AM05 run on In₂SiSTe₂ (P3m1) finished: V/N = 25 Å^3/atom
optPBE-vdW run on Ca₃Cd₂ (P3̄m1), using the Ca₃Ag₂ cell parameters finished: electronic density of states near the Fermi level (within about 0.2 eV) = 0.784 states/eV per atom
DFT-HSE06 run on Pd₈Zn (I4/mmm) finished: E_f = -0.2 eV/atom
r2SCAN-L run on CdO (cadmium oxide) (Fm3̄m) finished: V/N = 13 Å^3/atom; vs expt.: volume 12.94 Å³/atom (diffraction)